DFT results

| Formula | Symmetry | Theory | Formation energy from the elements [eV atom⁻¹] | experimental value |
|---|---|---|---|---|
| Tl2LiSbS4 | I-4, no. 82 | r²SCAN+rVV10 | -0.55 | - |
| NpS4Cl4 | C2/m, no. 12 | r²SCAN+rVV10 | -1.15 | - |
| Zr-Zn-Ga compound Zr5Zn4Ga | P4/mmm, no. 123 | r²SCAN | -0.35 | - |
| RbCu2UBr8 | P-1 | r²SCAN+U | -1.14 | - |
| Ti-Pd-Zn compound Ti6PdZn | Pm-3, no. 200 | r²SCAN | -0.23 | - |
| MnCr2Ti3P6O24 | P1, no. 1 | r²SCAN+U | -2.63 | - |
| EuY4S5 | R-3m | r²SCAN | -2.31 | - |
| vanadium aluminum carbide (V2AlC) | R3m, no. 160 | r²SCAN | -0.57 | V2AlC (P63/mmc): formation enthalpy -188 kJ/mol (give or take 0.037, at 298 K, from a reaction's equilibrium temperature) |
| CaAg2C2O6 | R-3, no. 148 | r²SCAN | -1.54 | - |
| Sc-Zr-Mo compound ScZrMo4 | F-43m, no. 216 | r²SCAN | -0.06 | - |
| GeIrS4 | C2/m, no. 12 | r²SCAN+rVV10 | -0.38 | - |
| Y-Sc-Rh compound YScRh | P21/m, no. 11 | r²SCAN | -0.65 | - |
| rubidium lead manganese fluoride (Rb3Pb2MnF9) | P-3m1, no. 164 | r²SCAN+U | -2.78 | - |
| sodium copper mercury chloride (NaCu2HgCl6) | C2/c, no. 15 | r²SCAN+U+rVV10 | -0.97 | - |
| magnesium nickel iron oxide (Mg14NiFeO16) | Pmmm, no. 47 | r²SCAN+U | -2.83 | - |
| calcium cobalt ruthenium arsenide (CaCoRuAs2) | I-4m2, no. 119 | r²SCAN | -0.63 | - |